First-principles data

ordered Hf0.5Zr0.25Ti0.25O2 (space group Cmm2, #35)
functional: DFT-r2SCAN
total (electronic + ionic) dielectric constant: 61

Sn2CN4 (space group Aea2, #41)
functional: DFT-PBEsol
total (electronic + ionic) dielectric constant: 11

Ca6S5Se (space group C2/m, #12), -3% strain along the [100] axis, no transverse cell relaxation
functional: DFT-PBEsol
total (electronic + ionic) dielectric constant: 11

Cs2LiTlCl6 (space group Fm-3m, #225), +1.5% isotropic strain within the (001) plane
functional: DFT-PBEsol
total (electronic + ionic) dielectric constant: 20

Mg2Zn2STe3 (space group Pmm2), +1% uniaxial strain along [100]
functional: DFT-PBEsol
remark: doubtful
total (electronic + ionic) dielectric constant: 10

CdBeSSe (space group P3m1, #156)
functional: DFT-r2SCAN
total (electronic + ionic) dielectric constant: 9

NaCu3SSe (space group P3m1, #156)
functional: DFT-r2SCAN
remark: doubtful
total (electronic + ionic) dielectric constant: 12

beta-CuCNS (space group P6_3mc, #186)
functional: r2SCAN+D3(BJ)
total (electronic + ionic) dielectric constant: 5

TeO2 (space group C2)
functional: DFT-PBEsol
remark: doubtful: it relaxed to a cell whose proportions differ from the given one's by over 8%
total (electronic + ionic) dielectric constant: 22
lab value: TeO2 (P41212): static permittivity 23.4 (single crystal, 298 K)

LaSc2LuO6 (space group P3m1)
functional: r2SCAN+D3(BJ)
total (electronic + ionic) dielectric constant: 23

KHf2N3 (space group P-3m1, #164)
functional: DFT-PBEsol
total (electronic + ionic) dielectric constant: 30

Mg3SSeTe (space group Cm, #8)
functional: DFT-r2SCAN
total (electronic + ionic) dielectric constant: 7

ordered Sr0.5Ca0.5PbO3 (space group Pmc2_1, #26), in the unit cell of SrCaTi2O6
functional: DFT-r2SCAN
total (electronic + ionic) dielectric constant: 18

BeMg3Se2Te2 (space group Pmm2, #25)
functional: r2SCAN+D3(BJ)
total (electronic + ionic) dielectric constant: 8

PbFCl-type LaSeF (space group P4/nmm, #129)
functional: DFT-PBEsol
remark: doubtful
total (electronic + ionic) dielectric constant: 18

MgCdZnTeO6 (space group R3, #146)
functional: DFT-r2SCAN
total (electronic + ionic) dielectric constant: 12

ordered Ba0.25Ca0.75S (space group Cmmm, #65)
functional: DFT-r2SCAN
total (electronic + ionic) dielectric constant: 13

RbBaSrO6Cl (space group R3m)
functional: DFT-r2SCAN
total (electronic + ionic) dielectric constant: 11

In2SnTe2S3 (space group P1)
functional: DFT-r2SCAN
remark: doubtful
total (electronic + ionic) dielectric constant: 11

YVO4 (space group I41/amd), -4.5% biaxial strain in the (001) plane
functional: DFT-PBEsol
total (electronic + ionic) dielectric constant: 12
lab value: unstrained YVO4 (I41/amd): static permittivity 9.9 (polycrystal, microwave dielectric measurement)

Sr2SnO2SeS (space group Cm, #8), +0.5% isotropic strain within the (100) plane
functional: DFT-r2SCAN
total (electronic + ionic) dielectric constant: 18

BNbO4 (space group F-43m, #216), +2% isotropic strain within the (001) plane
functional: DFT-r2SCAN
total (electronic + ionic) dielectric constant: 6

Be3Zn2SeTe4 (space group R3m, #160), uniaxial [11-20] strain of -2.25%
functional: DFT-PBEsol
remark: doubtful
total (electronic + ionic) dielectric constant: 10

BaMoO4 (space group P2_1/m, #11)
functional: DFT-PBEsol
total (electronic + ionic) dielectric constant: 11
lab value: BaMoO4 (I41/a): static permittivity 9.3 (ceramic, microwave frequency)

B1 CaO, +3.6% shear deformation between [110] and [001]
functional: r2SCAN+D4
total (electronic + ionic) dielectric constant: 14
lab value: unstrained CaO (Fm-3m): static permittivity 11.95 (298 K)

ScGa2AlN4 (space group P2/m)
functional: DFT-PBEsol
remark: doubtful: two programs disagree under PBEsol
total (electronic + ionic) dielectric constant: 46

B7NP6 (space group R3)
functional: DFT-r2SCAN
total (electronic + ionic) dielectric constant: 9

Li2CdSiS3Te (space group Cm, #8)
functional: DFT-PBEsol
total (electronic + ionic) dielectric constant: 9

HgF2 (space group Pnma)
functional: DFT-r2SCAN
total (electronic + ionic) dielectric constant: 15

α-cristobalite GeO2 (space group P41212), +1% biaxial strain in the (110) plane
functional: r2SCAN+D3(BJ)-ATM
total (electronic + ionic) dielectric constant: 5
lab value: unstrained GeO2 (P42/mnm): static permittivity 14.5 (single crystal, in the basal plane, infrared reflectance)

ordered Mg0.5Zn0.5Se0.5S0.5 (space group Pna2_1, #33)
functional: DFT-PBEsol
total (electronic + ionic) dielectric constant: 8

MgBeGe2P4 (space group I-4, #82)
functional: DFT-PBEsol
remark: doubtful
total (electronic + ionic) dielectric constant: 13